Simulation summary

Formula & Space group & Functional & Remark & Result & measured \\
\hline
Cd$_4$Mg$_2$S$_3$Se$_3$ & P3m1, no. 156 & MACE-MPA-0 (machine-learned potential) & without LO-TO splitting & maximum zone-center phonon frequency (no LO-TO splitting) 299 cm-1 & - \\
Ge$_2$SSe & Pmn2$_1$, no. 31 & LDA & - & hole effective mass m$_h$* harmonically averaged over directions 0.309 m_e & - \\
normal spinel dimagnesium titanate & Fd$\bar{3}$m, no. 227 & r2SCAN & without LO-TO splitting & maximum zone-center phonon frequency (no LO-TO splitting) 782 cm-1 & Mg2TiO4 (alloy, Fd-3m): highest zone-centre phonon 728 cm⁻¹ (Raman spectroscopy) \\
Pb$_2$SeTe & P2$_1$/m, no. 11 & r2SCAN+rVV10 & - & computed VBM–CBM gap 0.81 eV & PbSe0.5Te0.5 (alloy, Fm-3m): band gap 0.3 eV (300 K, optical gap) \\